Task: estimate the SOGGA11 result for Sn$_3$Ge$_3$Se$_5$Te (P4mm) (-1.6% biaxial strain in the (001) plane).
Answer: volume 23.3 Å³/atom

Q: What does HSE06 give for HfNb$_2$Cr$_2$N$_5$ (Imm2)?
A: The calculated band gap is 0.00 eV.

Q: What does HSE06 give for Sr$_2$CoO$_3$Cl (P4/nmm) (spins ferromagnetic) (remark: doubtful: the run may have ended in a false, metastable or unconverged electronic or spin state)?
A: The calculated band gap is 0.00 eV.

Task: estimate the r²SCAN result for SrMg$_2$Sb$_2$O$_8$ (R$\bar{3}$) (+1.5% biaxial strain in the (0001) plane).
Answer: volume 13.5 Å³/atom

Q: What does LDA give for HgAl$_4$As$_4$S (R3m) (on the lattice of HgGa4As4S)?
A: The calculated smallest direct gap is 1.187 eV.

Task: estimate the PBEsol result for In$_3$Au$_2$Sb$_5$ (C2/m).
Answer: density of states within about 0.2 eV of the Fermi level 0.490 states/eV per atom

Task: estimate the r²SCAN result for InAlPSb (P3m1).
Answer: bulk modulus 61 GPa

Q: What does r²SCAN give for TaRu4Ge3 (I4/mmm)?
A: The density of states within about 0.2 eV of the Fermi level is 0.728 states/eV per atom.

Task: estimate the PET-OMat-S (machine-learned potential) result for CuInSn (F$\bar{4}$3m).
Answer: bulk modulus 63 GPa

Q: What does evGW@r2SCAN give for ilmenite CdSnO$_3$ (+2.4% uniaxial strain along [1-100], other dimensions held)?
A: The calculated smallest direct gap is 2.875 eV.
In experiments on unstrained CdSnO3 (ilmenite, R-3), the band gap is 3.07 eV.

Q: What does GW (G0W0 from r2SCAN) give for Y$_4$Hf$_3$Si$_3$O$_{18}$ (Cm)?
A: The calculated smallest direct gap is 5.978 eV.

Q: What does SevenNet-0 (machine-learned potential) give for CaYSeS (R3m)?
A: The elastic constant C44 is 43.55 GPa, the Poisson's ratio (Hill average) is 0.290, the longitudinal speed of sound in a polycrystal is 5.113 km/s, the transverse speed of sound in a polycrystal is 2.781 km/s and the elastic Debye temperature is 322.1 K.

Task: estimate the PBEsol result for K2SrCdSb2 (P-4m2).
Answer: calculated band gap 0.68 eV

Q: What does HSEsol give for V$_2$NbIr$_3$ (P4/mmm)?
A: The bulk modulus is 318 GPa.

Task: estimate the HSE06 result for α-MnMoO4-type CrVO4 (C2/m) (at 3 GPa).
Answer: largest spin moment on one atom 2.814 μB
In experiments on CrVO4 (Cmcm) at ambient pressure, the ordered moment is 2.1 μB (powder, for Cr, 4.2 K, low-resolution neutron diffraction).

Task: estimate the LDA result for a sheet of CdSnSeTe.
Answer: lowest optical phonon at the zone centre (negative if imaginary) 15.71 cm⁻¹

Q: What does LDA give for V2CTe (P63/mmc)?
A: The density of states within about 0.2 eV of the Fermi level is 0.933 states/eV per atom.

Task: estimate the r²SCAN result for CaRuFeP$_2$ (I$\bar{4}$m2).
Answer: formation energy -0.84 eV/atom

Q: What does LDA give for MnPt$_2$Ni$_4$ (C2/m)?
A: The net magnetic moment is 0.88 μB/atom.

Task: estimate the HSE06 result for FeSeO (P2$_1$/c) (at 20 GPa).
Answer: calculated smallest direct gap 2.968 eV

Q: What does HSE06 give for Ir$_2$Ni (P$\bar{3}$m1) (-1.5% biaxial strain in the (11-20) plane)?
A: The volume is 12.7 Å³/atom.

Q: What does LDA give for Re2GaC (P-6m2)?
A: The calculated band gap is 0.00 eV.

Q: What does PET-OMat-S (machine-learned potential) give for Cd2ScPd3 (P4/mmm) (on the lattice of Mg2ScPd3)?
A: The elastic constant C11 is 141.2 GPa, the elastic constant C12 is 137.6 GPa, the elastic constant C13 is 134.6 GPa, the elastic constant C33 is 127.7 GPa and the elastic constant C44 is 62.37 GPa.

Task: estimate the LDA result for OI$_2$ (I4$_1$/amd) (at 0.5 GPa).
Answer: density of states within about 0.4 eV of the Fermi level 0.714 states/eV per atom